compound & space group & case & theory & remark & volume [Å³ per atom] & lab value \\
\hline
Nb5Ru & P4/mmm & +0.8% uniaxial strain along [100] & rVV10 & - & 17.8 & - \\
Sr2Ag3In & Cm & - & GAM & - & 29.9 & - \\
CdGa$_{4}$Sb$_{4}$Se & R3m, No. 160 & - & r2SCAN meta-GGA & - & 28.9 & - \\
RhV & Pm$\bar{3}$m, No. 221 & - & HSE06 hybrid DFT & - & 14.1 & RhV (P4/mmm): volume = 13.58 Å³/atom (diffraction) \\
C$_{3}$SSe$_{2}$Y$_{6}$ & C2/m, No. 12 & - & r²SCAN+D3(BJ)-ATM & - & 19.6 & - \\
CoFeNi$_{4}$Ta$_{2}$ & Cmmm, No. 65 & - & HSE06 hybrid DFT & doubtful: the cell isn't fully relaxed & 12.8 & - \\
GeO$_{6}$SiSn & P312, No. 149 & - & HSE06 hybrid DFT & - & 9.5 & - \\
rhombohedral AlBiO$_{3}$ & - & - & r2SCAN meta-GGA & - & 11.1 & - \\
PSc$_{2}$Sn & R$\bar{3}$m, No. 166 & - & SevenNet-0 (machine-learned potential) & - & 21.8 & - \\
AgHfTa & P4/nmm, No. 129 & - & HSE03 & - & 19.1 & - \\
Co$_{4}$Ga$_{3}$Mn & R$\bar{3}$m, No. 166 & under biaxial strain of -1.2% in the (0001) plane & r²SCAN+rVV10 & - & 11.3 & - \\
Mg4RhPd2Au & R-3m & - & HISS+SOC & - & 15.8 & - \\